First-principles data

zinc blende Si<sub>0.5</sub>Ge<sub>0.5</sub>
functional: PBE0@PBE
computed smallest direct gap: 3.146 eV

rock salt barium monosulfide, biaxially strained by +0.5% in the (001) plane
functional: WC
remark: doubtful
mean electron effective mass: 0.40 electron masses

pyrite-type tin(IV) oxide
functional: PET-OMat-S+D3(BJ) (machine-learned potential)
elastic Debye temperature: 551.0 K
measured: SnO2 (P42/mnm): Debye temperature = 555 K (single crystal, from elastic constants, from ultrasonic elastic constants)

Ga<sub>2</sub>Al<sub>2</sub>PN<sub>3</sub> (No. 38), ordered Amm2 structure
functional: MACE-MPA-0 (machine-learned potential)
energy relative to the Fmm2 order: 25.62 meV/atom

MnCoAgSn (No. 216), uniaxial [111] strain of +1.6%
functional: SCAN
remark: doubtful
volume: 16.3 Å³ per atom

beta-indium(II) selenide
functional: PBE+D3(BJ)
lattice constant a: 4.033 Å
lattice constant c: 16.77 Å
density: 5.447 g/cm³
mean distance to the nearest neighbour: 2.661 Å
measured: a = 4.005, c = 16.66 Å (beta polytype, hexagonal, single crystal, X-ray diffraction), density = 5.55 g/cm³ (hexagonal)

Al4P3As (Amm2), +2% biaxial strain in the (001) plane, other dimensions held
functional: PBE
remark: without LO-TO splitting
highest zone-center phonon frequency: 397 cm⁻¹

Ca<sub>2</sub>MgPbGe<sub>2</sub> (No. 115)
functional: PBE
shear modulus (Hill average): 12.35 GPa
Young's modulus (Hill average): 33.29 GPa
elastic constant C11: 49.77 GPa
elastic constant C12: 41.75 GPa
elastic constant C13: 18.55 GPa
elastic constant C33: 70.87 GPa